Simulation summary

BEEF-vdW run on VSn2S6 (R-3) finished: cell volume per atom = 23.8 A^3/atom
DFT-PBEsol run on TiAl (Pmma) finished: cell volume per atom = 15.9 A^3/atom
DFT-r2SCAN run on AlAu2 (Cmc21) finished: cell volume per atom = 16.8 A^3/atom
r2SCAN-L run on TaRh (P4/nmm) finished: cell volume per atom = 16.3 A^3/atom
PET-MAD-S 1.6 (machine-learned potential) run on BiCsMg (P4/nmm) finished: cell volume per atom = 38.4 A^3/atom
DFT-r2SCAN run on L21 Co2GaV finished: cell volume per atom = 11.7 A^3/atom [measured: volume = 12.08 Å³/atom (diffraction)]
DFT-HSE06 run on Ag6CsRbSTe3 (Cm) finished: cell volume per atom = 37.9 A^3/atom
DFT-PBEsol run on CdSSe4Zn4 (I-4m2) finished: cell volume per atom = 22.7 A^3/atom
MACE-MPA-0 (machine-learned potential) run on MnFe2PdNi2 (P4mm) finished: cell volume per atom = 12.7 A^3/atom
DFT-r2SCAN run on Ba4PbAt4 (C2/m) finished: cell volume per atom = 53.2 A^3/atom
DFT-PBEsol run on Cr2Mo3N4Nb2W (I4mm) finished: cell volume per atom = 11.6 A^3/atom
DFT-r2SCAN run on Hf4MgN5 (I4/m) finished: cell volume per atom = 11.2 A^3/atom
DFT-PBEsol run on Rh6SbV (P4/mmm) finished: cell volume per atom = 14.2 A^3/atom
HSE03 run on NaAgGaBO4 (I-4) finished: cell volume per atom = 11.0 A^3/atom
DFT-PBEsol run on Zn4P2Sb3As3 (P1) finished: cell volume per atom = 24.0 A^3/atom
DFT-HSE06 run on AlH6K2Li (Fm-3m) finished: cell volume per atom = 11.8 A^3/atom
DFT-r2SCAN run on Zr4V8W4CN7 (Fmm2) finished: cell volume per atom = 11.9 A^3/atom
SevenNet-0 (machine-learned potential) run on CFe2 (Pbcm) finished: cell volume per atom = 9.0 A^3/atom
DFT-PBEsol run on MnPd3Al4 (P4/mmm) finished: cell volume per atom = 13.6 A^3/atom
DFT-PBEsol run on Rb4Li4SeSTe2 (I4mm) finished: cell volume per atom = 27.9 A^3/atom
DFT-PBEsol run on LaPt2Zn4 (P42/mnm) finished: cell volume per atom = 17.2 A^3/atom
SevenNet-0+D3(BJ) (machine-learned potential) run on GeO2 (C2/m) finished: cell volume per atom = 10.1 A^3/atom [measured: GeO2 (P42/mnm): volume = 9.20 Å³/atom (diffraction)]
HSEsol run on GeSiTa (P3112) finished: cell volume per atom = 14.9 A^3/atom
PET-OMat-S (machine-learned potential) run on Bi3PS3 (P21/m) finished: cell volume per atom = 27.8 A^3/atom